Computed values

MgAg2SnTe4 (I-4) (+1.2% uniaxial strain along [100]) was studied in PBEsol, where its mean atomic volume equals 32.7 A^3/atom. ScNiRh2B2 (Cccm) was studied in HSE06, where its mean atomic volume equals 11.8 A^3/atom. Within PBEsol, ZrAlSe (P4/nmm) is found to have a mean atomic volume of 19.3 A^3/atom. Within PET-OMAD-S (machine-learned potential), ordered GaP0.6As0.4 (Imm2) is found to have a mean atomic volume of 21.1 A^3/atom. Within SOGGA11, VNb6In (Pm-3) is found to have a mean atomic volume of 18.1 A^3/atom. Within r²SCAN, SrHgSn (P63mc) (+2% uniaxial strain along [0001]) is found to have a mean atomic volume of 29.6 A^3/atom. K2Te (P4/nmm) was studied in r²SCAN, where its mean atomic volume equals 41.9 A^3/atom. Measurements on K2Te (Fm-3m) find a volume of 46.50 Å³/atom (diffraction). Within HSE06, Cd3Se2Te (I-4m2) is found to have a mean atomic volume of 31.0 A^3/atom. TlSbTeO6 (P312) (-2% biaxial strain in the (0001) plane) was studied in PBEsol, where its mean atomic volume equals 16.3 A^3/atom. ZnSiN2 (R-3m) (+1.5% uniaxial strain along [0001]) was studied in r²SCAN, where its mean atomic volume equals 8.7 A^3/atom. Within LDA, Zn2CdHgS3Se (Amm2) is found to have a mean atomic volume of 22.4 A^3/atom. Au2CdGeTe4 (I-4) was studied in r²SCAN, where its mean atomic volume equals 31.6 A^3/atom.